Measurements on Fe (bcc, Im-3m) find a saturation magnetisation of 2.145 T. Measurements on Fe (fcc, Fm-3m) find an ordered moment of 0.7 μB (for Fe, metastable fcc phase). According to r2SCAN, elemental iron (Fe) in P6_3/mmc, No. 194 has a largest atomic moment of 2.94 μB, a magnetisation of 2.70 T, a size of the spin polarisation at Fermi level of 64 % and a lead of parallel spins over the best other order of 136 meV per magnetic atom.

In the lab, CuFeO2 (delafossite, rhombohedral, R-3m) shows a saturation moment per atom of 1.25 μB (powder, in a saturating field, 8 K, pulsed-field magnetization). In the lab, CuFeO2 (R-3m) shows an ordered moment of 4.4 μB (for Fe, by neutron diffraction). At the HSE06 level, copper(I) ferrite (CuFeO2) in P4_12_12, No. 92 shows a largest atomic moment of 3.75 μB, a magnetisation of 0.00 T and a lead of parallel spins over the best other order of -245 meV per magnetic atom.

According to r²SCAN+U, HO10V4 in Aem2, No. 39 has a largest atomic moment of 0.65 μB, a magnetisation of 0.00 T and a lead of parallel spins over the best other order of -16 meV per magnetic atom.

At the r2SCAN level, Al3As2FeNi2 in Pc, No. 7 shows a largest atomic moment of 3.17 μB, a magnetisation of 0.00 T, a size of the spin polarisation at Fermi level of 0.00 % and a lead of parallel spins over the best other order of -200 meV per magnetic atom.